DFT results

According to r2SCAN, trigonal In3Ga3N4As2 (P3m1) has a cell volume per atom of 16.9 Å³ per atom. At the HSE06 level, antiperovskite Cr3PtN (remark: not the ground state; doubtful) shows a cell volume per atom of 10.9 Å³ per atom. At the HSEsol level, tetragonal TiAg2Au (I4/mmm) shows a cell volume per atom of 16.5 Å³ per atom. According to r2SCAN, rhombohedral KMg2Cd2As3 (R-3m) has a cell volume per atom of 25.7 Å³ per atom. According to BEEF-vdW, monoclinic NiPtAg2O4 (P2/m) (-3% uniaxial deformation along [010]) has a cell volume per atom of 13.4 Å³ per atom. According to r2SCAN+D4, rocksalt calcium oxide (Fm-3m) has a cell volume per atom of 13.7 Å³ per atom. When it is measured, the volume is 13.97 Å³/atom (293 K, diffraction). According to vdW-DF-cx, tetragonal In5PSb4 (I-4) has a cell volume per atom of 33.3 Å³ per atom. According to PBEsol, BaSr3Ni4Si4 (I4mm) (at 4 GPa) has a cell volume per atom of 19.4 Å³ per atom.